Calculated properties

Compound & Symmetry & observed & Theory & Result \\
\hline
tsumoite (BiTe) & - & formation enthalpy -34 kJ/mol, or -0.1762 eV/atom (298 K, EMF of concentration cells) & optB86b-vdW & formation energy -0.19 eV/atom \\
La$_{3}$ZrPd$_{12}$ & P4/mmm & - & DFT-r2SCAN & net magnetic moment 0.00 μB/atom \\